DFT results

molybdenum ditelluride, two-dimensional crystal; PET-OMat-S (machine-learned potential) (remark: without LO-TO splitting); top optical phonon 291 cm-1
InBPSb (R3m, #160); DFT (r2SCAN) (remark: without LO-TO splitting); top optical phonon 681 cm-1
aluminum niobate (P-4m2, #115); DFT-PBEsol (remark: without LO-TO splitting); top optical phonon 731 cm-1
WHfO4 (Cmmm, #65); PET-OMat-S (machine-learned potential) (remark: doubtful: it relaxed to a cell whose proportions differ from the given one's by over 8%; without LO-TO splitting); top optical phonon 736 cm-1
4H-silicon carbide, +2% [11-20] uniaxial strain, lateral dimensions fixed; DFT-PBEsol (remark: without LO-TO splitting); top optical phonon 895 cm-1; vs observed: unstrained SiC (3-layer polytype, F-43m): highest zone-centre phonon 795 cm⁻¹ (Raman)
Ir11Ni (P-6m2); GFN1-xTB (tight binding) (remark: without LO-TO splitting); top optical phonon 125 cm-1
WC-type niobium nitride (P-6m2, #187), external pressure of 4 GPa; DFT-PBEsol (remark: without LO-TO splitting); top optical phonon 562 cm-1
Ga5AlN6 (P3m1, #156); DFT (r2SCAN) (remark: without LO-TO splitting); top optical phonon 796 cm-1